Relaxed structures from a DFT study of AlP (F-43m) with Mg on 6.25% of the Al sites (1.5×10²¹ cm⁻³); periodic array of neutral dopants, at the undoped r2SCAN lattice

They can include metastable forms, forms that only their symmetry keeps from distorting, and reference structures, such as a clean host or a free molecule. Many lattices were held, and may come from another functional.

A doped cell (Al15MgP16), relaxed in r2SCAN on the undoped crystal's lattice:
{"group": "I-43m", "cell": {"a": 10.957}, "sites": [["Al", "6b", 0, 0, 0.5], ["Al", "24g", 0.0012, 0.2509, 0.2509], ["Mg", "2a", 0, 0, 0], ["P", "8c", 0.131, 0.131, 0.131], ["P", "24g", 0.1239, 0.1239, 0.6256]]}
